Simulation summary

Q: What does DFT (r2SCAN) give for TaVS5 (space group I4mm, no. 107)?
A: The density of states within about 0.2 eV of the Fermi level is 0.545 states/eV per atom.

Q: What does DFT (PBEsol) give for LiFePO4 (space group I-4, no. 82) (AFM, alternating (101) planes)?
A: The volume is 11.9 Å³/atom.
When LiFePO4 (Pnma) is measured, the volume is 10.41 Å³/atom (diffraction).

Task: estimate the SevenNet-0 (machine-learned potential) result for NaLaTi2O6 (space group Fm-3m).
Answer: bulk modulus 176 GPa

Task: estimate the DFT (PBE) result for Nb2AsP3 (space group Cm, no. 8) (under uniaxial strain of -0.75% in the [001] direction).
Answer: longest distance from P to its first shell of neighbours 2.966 Å and mean transverse strain 0.162 %

Task: estimate the DFT (PBEsol) result for LaTaO4 (space group P-4m2).
Answer: formation energy -2.98 eV/atom

Task: estimate the DFT (PBE) result for Ru2Cu3 (space group R-3m, no. 166) (-1.5% isotropic strain within the (0001) plane).
Answer: density of states within about 0.2 eV of the Fermi level 0.764 states/eV per atom

Q: What does DFT (PBEsol) give for Ga4AlN5 (space group R3m, no. 160) ([1-100], [0001] shear strain component = +3.38%)?
A: The mean electron effective mass is 0.19 m_e.

Q: What does DFT (PBE) give for SnGeS2 (space group P4/mmm, no. 123)?
A: The volume is 22.9 Å³/atom.

Task: estimate the MS2 result for CuAg2Sn (space group Fm-3m, no. 225) (remark: doubtful: it includes the strain energy of another functional's geometry).
Answer: formation energy 0.07 eV/atom

Task: estimate the DFT (PBEsol) result for Rb3NbO8 (space group I-42m).
Answer: theoretical band gap 2.83 eV

Q: What does DFT (PBEsol) give for Cd3SSeTe (space group P3m1, no. 156) (-3% isotropic strain within the (11-20) plane) (remark: doubtful)?
A: The energy relative to the unstrained cell is 12.46 meV/atom.

Q: What does DFT (PBE) give for BaMgS2O7 (space group Ama2, no. 40)?
A: The formation energy is -1.70 eV/atom.

Q: What does LAK give for KCo2Zn9 (space group P6/mmm, no. 191) (pressure: 9 GPa)?
A: The density of states within about 0.4 eV of the Fermi level is 0.604 states/eV per atom.

Q: What does DFT (PBEsol) give for GaAlAsSb (space group R3m)?
A: The volume is 25.7 Å³/atom.

Task: estimate the SevenNet-0 (machine-learned potential) result for SiWO4 (space group Cmmm, no. 65).
Answer: shear modulus (Hill average) 78.28 GPa, Young's modulus (Hill average) 211.2 GPa, Poisson's ratio (Hill average) 0.349, longitudinal speed of sound in a polycrystal 6.617 km/s, transverse speed of sound in a polycrystal 3.189 km/s and elastic Debye temperature 496.7 K

Q: What does DFT (PBEsol) give for CdCr2S4 thiospinel?
A: The formation energy is -0.72 eV/atom.

Task: estimate the DFT (LDA) result for a sheet of MoSSe.
Answer: hole mass (harmonic mean over directions) 0.668 m_e

Q: What does DFT (PBEsol) give for NbCu (space group P-6m2, no. 187)?
A: The volume is 14.8 Å³/atom.

Q: What does DFT (r2SCAN) give for Rb2FBr (space group P4/mbm, no. 127) (under uniaxial strain of +0.5% in the [100] direction)?
A: The volume is 30.6 Å³/atom.

Task: estimate the DFT (PBEsol) result for PtCuAl4 (space group Cmmm, no. 65) (pressure: 9 GPa).
Answer: theoretical band gap 0.00 eV

Q: What does DFT (LDA) give for NaTaN2 (space group R-3m, no. 166)?
A: The volume is 11.5 Å³/atom.

Q: What does HSEsol give for ScInN2 (space group P3m1, no. 156) (-2% isotropic strain within the (0001) plane)?
A: The theoretical band gap is 2.45 eV.

Task: estimate the DFT (LDA) result for wurtzite GaN (space group P63mc) (+1% biaxial strain in the (0001) plane).
Answer: hole mass (harmonic mean over directions) 0.408 m_e, energy relative to the unstrained cell 3.009 meV/atom and mean in-plane stress, positive in tension 4.209 GPa
When unstrained GaN (wurtzite, P63mc) is measured, the hole mass is 0.8 m_e.

Task: estimate the GFN1-xTB (tight binding) result for a sheet of PtS2.
Answer: mean electron effective mass 0.73 m_e